DFT results

- rocksalt tantalum carbide, 10 GPa: DFT (PBE) lattice constant a 4.432 Å, density 14.73 g/cm³, mean distance to the nearest neighbour 2.216 Å, shortest distance from C to its first shell of neighbours 2.216 Å, longest distance from C to its first shell of neighbours 2.216 Å, change in volume -2.870 %; vs experiment: TaC (Fm-3m) at ambient pressure: a = 4.452 Å, density = 14.7 g/cm³
- PbSnI6, two-dimensional structure: DFT (PBEsol) lattice constant a 7.585 Å, mean distance to the nearest neighbour 2.914 Å, height between the outermost atoms 3.430 Å, shortest distance from Sn to its first shell of neighbours 2.874 Å, longest distance from Sn to its first shell of neighbours 2.878 Å
- Ta2SiS2 (R-3m), -1% isotropic strain within the (0001) plane: PBE+D3(BJ) lattice constant a 3.468 Å, lattice constant c 25.88 Å, density 8.392 g/cm³, mean distance to the nearest neighbour 2.494 Å, shortest distance from Ta to its first shell of neighbours 2.487 Å, longest distance from Ta to its first shell of neighbours 2.503 Å
- CsCNS (Pnma), -1% biaxial strain in the (001) plane: DFT (PBEsol) lattice constant a 7.852 Å, lattice constant b 6.169 Å, lattice constant c 8.311 Å, density 3.151 g/cm³, mean distance to the nearest neighbour 1.783 Å, shortest distance from Cs to its first shell of neighbours 3.117 Å; vs experiment: CsCNS (Pnma): a = 7.978, b = 6.332, c = 8.332 Å (diffraction, on the paper's own axes); unstrained CsCNS (orthorhombic, Pnma): density = 2.98 g/cm³
- CuAlCr4S8 (F-43m): DFT (PBE) lattice constant a 9.962 Å, density 3.729 g/cm³, mean distance to the nearest neighbour 2.320 Å, shortest distance from S to its first shell of neighbours 2.294 Å, longest distance from S to its first shell of neighbours 2.453 Å; vs experiment: a = 9.941 Å (300 K, synchrotron powder XRD)
- Hf4Ni3As8 (P-4m2): DFT (PBE) lattice constant a 3.820 Å, lattice constant c 17.43 Å
- CuZr (Pm-3m): DFT (PBEsol) lattice constant a 3.227 Å, density 7.651 g/cm³, mean distance to the nearest neighbour 2.794 Å, shortest distance from Cu to another atom 2.794 Å; vs experiment: a = 3.262 Å (CsCl type); CuZr (amorphous, metallic glass): density = 7.33 g/cm³
- Si2GeO6 (C222): DFT (PBEsol) lattice constant a 5.143 Å, lattice constant b 9.045 Å, lattice constant c 5.667 Å, density 2.832 g/cm³, mean distance to the nearest neighbour 1.630 Å, shortest distance from Ge to its first shell of neighbours 1.733 Å
- Ti2Nb3VN6 (Cm), -3% biaxial strain in the (001) plane: DFT (PBE) lattice constant a 9.446 Å, lattice constant b 4.186 Å, lattice constant c 6.226 Å, density 7.203 g/cm³, mean distance to the nearest neighbour 2.063 Å, shortest distance from N to its first shell of neighbours 2.005 Å
- Nb2WVO8 (Cmm2): DFT (PBEsol) (remark: not the ground state) lattice constant a 6.729 Å, lattice constant b 6.820 Å, lattice constant c 5.779 Å, density 6.870 g/cm³, mean distance to the nearest neighbour 1.965 Å
- Ir2PtCuAl4 (Pm), -2% [100] uniaxial strain: DFT (PBE) lattice constant a 5.271 Å, lattice constant b 2.896 Å, lattice constant c 7.834 Å, density 10.89 g/cm³, mean distance to the nearest neighbour 2.580 Å, shortest distance from Cu to its first shell of neighbours 2.632 Å
- InGaSSe (P3m1), +2.4% biaxial strain in the (0001) plane: PBE+D3(BJ) lattice constant a 3.902 Å, lattice constant c 15.77 Å, density 4.721 g/cm³, mean distance to the nearest neighbour 2.531 Å, shortest distance from In to its first shell of neighbours 2.539 Å, longest distance from In to its first shell of neighbours 2.635 Å